First-principles data

## Pb3SnSe4 (R-3m), biaxial ε_∥ = -1%, (0001) plane
GW (G₀W₀@r2SCAN) results
calculated band gap E_g: 0.26 eV

## La2RuP (Amm2)
DFT (LDA) results
calculated band gap E_g: 0.00 eV

## NiCu3Ag2 (P-3m1), under uniaxial strain of +2% in the [0001] direction
hybrid DFT (HSE06) results
calculated band gap E_g: 0.00 eV

## rock-salt CaO (Fm-3m)
HSEsol results
calculated band gap E_g: 5.20 eV
experiment: band gap 7.0 eV

## Cd2Hg5Te7 (R3m)
hybrid DFT (HSE06) results
calculated band gap E_g: 0.23 eV

## HgSnS2 (R-3m)
HISS results
calculated band gap E_g: 0.00 eV

## β-Sn
r2SCAN+D3(BJ)-ATM results
calculated band gap E_g: 0.00 eV
experiment: band gap 0 eV (a metal, no gap)

## Si3GeC6 (Cm), -0.75% biaxial strain in the (100) plane
RS-DDH results
calculated band gap E_g: 1.34 eV

## Pb2BiInS5 (Cmc2_1), at the lattice parameters of Ba2BiInS5
vdW-DF-cx results
calculated band gap E_g: 1.34 eV

## zinc-blende CdS (F-43m)
QSGW results
calculated band gap E_g: 2.64 eV
experiment: band gap 2.42 eV (sphalerite, 298 K)

## MnHfH6 (R-3m)
PBEsol+DMFT results
calculated band gap E_g: 0.00 eV

## RbKSb2F8 (C2)
hybrid DFT (HSE06) results
calculated band gap E_g: 5.72 eV

## VS2 (R3m), -3.6% strain along [1-100], no Poisson relaxation
r2SCAN+rVV10 results
calculated band gap E_g: 0.00 eV

## CaMg2Pt2 (I4/mmm)
SCAN results
calculated band gap E_g: 0.00 eV

## PbHg3S2Te2 (R3m)
HISS results
calculated band gap E_g: 0.00 eV

## NbW3 (Fm-3m)
DFT (LDA) results
calculated band gap E_g: 0.00 eV

## In5As4Sb (I-4)
r2SCAN0 results
calculated band gap E_g: 1.07 eV

## AlVO4 (F-43m), biaxial ε_∥ = +1%, (001) plane
hybrid DFT (HSE06) results
calculated band gap E_g: 5.01 eV

## KLiO (Cmce), [100]–[010] shear strain: +0.75%
DD-RSH-CAM results
calculated band gap E_g: 6.21 eV

## AlB2PAs2 (Imm2), under uniaxial strain of -2% in the [010] direction
evGW0@r2SCAN results
calculated band gap E_g: 1.33 eV

## GaBN2 (P-4m2)
r2SCAN50 results
calculated band gap E_g: 7.37 eV

## β-BeO, +2% equibiaxial strain in (110), other strain components zero
DFT-PBEsol results
calculated band gap E_g: 6.69 eV
experiment: unstrained BeO (wurtzite, P63mc): band gap 10.6 eV

## Ca6ZrS8 (Fm-3m)
hybrid DFT (HSE06) results
calculated band gap E_g: 3.10 eV

## NaAgF2 (P2_1/m)
DFT-PBEsol results
calculated band gap E_g: 0.65 eV

## Sc2HfN2 (R-3m)
HSE03+SOC results
calculated band gap E_g: 0.00 eV

## Mg2ScPd2 (C2/m), under uniaxial strain of +0.8% in the [001] direction
DFT (r2SCAN) results
calculated band gap E_g: 0.00 eV

## Mg2Rh3In (Cmmm), -2.25% uniaxial strain along [100], other dimensions held
hybrid DFT (HSE06) results
calculated band gap E_g: 0.00 eV

## TiCu4Al3 (P4/mmm)
HSEsol results
calculated band gap E_g: 0.00 eV

## Na2HfCl4Br2 (I4/m)
hybrid DFT (HSE06) results
calculated band gap E_g: 4.87 eV

## CuPt3 (P4/mmm)
hybrid DFT (HSE06) results
calculated band gap E_g: 0.00 eV

## Li2MgGeS2Se2 (C2)
DD-PBE0 results
calculated band gap E_g: 3.69 eV

## In2CuGa3O6 (C2/m), biaxial ε_∥ = -1.5%, (001) plane
hybrid DFT (HSE06) results
calculated band gap E_g: 0.00 eV